Computed values

With r2SCAN, we obtain for SnZr₂N (R3̄m, #166) a density of states within about 0.2 eV of the Fermi level of 0.468 states/eV per atom and a mean Fermi velocity of 5.985 10⁵ m/s.
With HSE12s+SOC, we obtain for YScAu2Ge2 (P3m1) a density of states within about 0.2 eV of the Fermi level of 0.210 states/eV per atom.
In the lab, unstrained Fe0.25Ni0.75 (Pm-3m) shows an ordered moment of 3.1 μB (single crystal, for Fe, 300 K, atomically ordered, neutron scattering). Calculations on L12 FeNi₃ (+2.4% biaxial strain in the (001) plane, other dimensions held) with HSE06 yield a density of states within about 0.2 eV of the Fermi level of 0.146 states/eV per atom, a spin polarisation near the Fermi level of 52.77 %, a largest spin moment on one atom of 3.597 μB, an energy relative to the unstrained cell of 15.26 meV/atom and a mean in-plane stress, positive in tension of 8.562 GPa.
Calculations on ordered AgZn₀.₅Cd₀.₅ (I4̄m2, #119) with r2SCAN yield a density of states within about 0.2 eV of the Fermi level of 0.234 states/eV per atom, a mean Fermi velocity of 13.14 10⁵ m/s, a Drude plasma energy (mean over directions) of 8.426 eV, a Drude plasma energy (in the basal plane) of 8.985 eV, a Drude plasma energy (along c) of 7.178 eV and a resistivity times mean free path, ρλ (mean over directions) of 10.09 10⁻¹⁶ Ω m².
With r2SCAN, we obtain for NbCaO₃ (R3c, #161) a density of states within about 0.2 eV of the Fermi level of 0.324 states/eV per atom.
With r²SCAN+SOC, we obtain for SnAgBa (P6₃/mmc, #194) a density of states within about 0.2 eV of the Fermi level of 1.006 states/eV per atom, a shear modulus (Hill average) of 14.08 GPa, a Young's modulus (Hill average) of 37.73 GPa, an elastic constant C11 of 68.38 GPa, an elastic constant C12 of 45.98 GPa and an elastic constant C13 of 25.27 GPa.
With WC, we obtain for Ta₂TiCN₂ (P3̄m1, #164) a density of states within about 0.2 eV of the Fermi level of 0.420 states/eV per atom.
Calculations on In3GaPSb3 (R3m) (at 0.5 GPa) with r2SCAN yield a density of states within about 0.2 eV of the Fermi level of 0.030 states/eV per atom.
With r2SCAN, we obtain for SnAu₇ (Fm3̄m, #225) a density of states within about 0.2 eV of the Fermi level of 0.276 states/eV per atom.
Calculations on Sn₂VS₆ (R3̄, #148) with LDA yield a density of states within about 0.2 eV of the Fermi level of 0.418 states/eV per atom.
Experiment gives unstrained CrB2 (hexagonal C32 (AlB2-type), P6/mmm) an ordered moment of 0.5 μB (single crystal, for Cr, neutron scattering). Calculations on AlB2-type chromium diboride (+0.75% biaxial strain in the (11-20) plane) with SOGGA yield a density of states within about 0.2 eV of the Fermi level of 0.866 states/eV per atom, a mean Fermi velocity of 2.727 10⁵ m/s, a spin polarisation near the Fermi level of 54.67 %, a largest spin moment on one atom of 0.501 μB, an energy relative to the unstrained cell of 1.297 meV/atom and a mean in-plane stress, positive in tension of 3.838 GPa.
Calculations on Ga₃PtSr (I4mm, #107) (at 5 GPa) with r2SCAN yield a density of states within about 0.2 eV of the Fermi level of 0.364 states/eV per atom.
Calculations on TiW₃C₂Si₂ (P3m1, #156) with WC yield a density of states within about 0.2 eV of the Fermi level of 0.455 states/eV per atom.
With r2SCAN, we obtain for CuIn (Pmma, #51) a density of states within about 0.2 eV of the Fermi level of 0.248 states/eV per atom and a mean Fermi velocity of 10.21 10⁵ m/s.
Calculations on Ag5AuIn2 (I4/mmm) with PBEsol yield a density of states within about 0.2 eV of the Fermi level of 0.301 states/eV per atom.
With LDA, we obtain for SnPd₂Mg₄Ge (P6̄m2, #187) a density of states within about 0.2 eV of the Fermi level of 0.257 states/eV per atom.
Calculations on Hf2SnN (P63/mmc) (on the lattice of Ti2SnN) with HSE06 yield a density of states within about 0.2 eV of the Fermi level of 0.280 states/eV per atom.
With r2SCAN, we obtain for Ca2Rh3Ni (R-3m) (-1% uniaxial strain along [1-100]) a density of states within about 0.2 eV of the Fermi level of 0.818 states/eV per atom, an energy relative to the unstrained cell of 0.813 meV/atom and a uniaxial stress, positive in tension of -1.516 GPa.
With LDA, we obtain for CuBa₂ (I4/mmm, #139) (on the lattice of Ba2Ag) a density of states within about 0.2 eV of the Fermi level of 1.088 states/eV per atom and a mean Fermi velocity of 3.492 10⁵ m/s.
With LDA, we obtain for Ti₃CN₂ (I4/mmm, #139) a density of states within about 0.2 eV of the Fermi level of 0.339 states/eV per atom.
With r2SCAN, we obtain for CuAuCo (P3m1, #156) (+3% biaxial strain in the (11-20) plane) a density of states within about 0.2 eV of the Fermi level of 0.664 states/eV per atom, a mean Fermi velocity of 4.434 10⁵ m/s, a spin polarisation near the Fermi level of -59.27 %, a largest spin moment on one atom of 2.083 μB, an energy relative to the unstrained cell of 17.62 meV/atom and a mean in-plane stress, positive in tension of 6.672 GPa.
With r2SCAN, we obtain for Ta₂W₃C₅ (P6̄m2, #187) (on the lattice of W3Mo2C5) a density of states within about 0.2 eV of the Fermi level of 0.386 states/eV per atom.
Calculations on L12 PtCu₃ with HSE06 yield a density of states within about 0.2 eV of the Fermi level of 0.248 states/eV per atom and a mean Fermi velocity of 9.702 10⁵ m/s.
With MS-PBEl, we obtain for SrCuIn3 (I4mm) (on the lattice of LaCuIn3) a density of states within about 0.2 eV of the Fermi level of 0.349 states/eV per atom.